formula	symmetry	case	functional	volume per atom [Å³ per atom]	experimental value
MgTlGe	P63mc	-	PET-MAD-S 1.6 (machine-learned potential)	27	-
hexagonal TaMo2B6	P6/mmm, No. 191	-	GGA-PBEsol	9	-
tetragonal Cs2KCoF5	P4/mbm, No. 127	-	PBE+U	23	-
CoPt3AgCd3	P4mm	-	GGA-PBE	17	-
tetragonal Cu2HgSiTe4	I-4, No. 82	-	PET-MAD-S 1.6 (machine-learned potential)	28	-
hexagonal Ti3Co3Ge2Si	P-62m, No. 189	-1% biaxial strain in the (0001) plane	MACE-MPA-0 (machine-learned potential)	13	-
monoclinic LaB3O6	C2, No. 5	-	MACE-MPA-0 (machine-learned potential)	12	LaB3O6 (C2/c): volume 10.53 Å³/atom (diffraction)
filled skutterudite LaFe4P12	-	-	PET-OMat-S (machine-learned potential)	14	volume 14.13 Å³/atom (diffraction)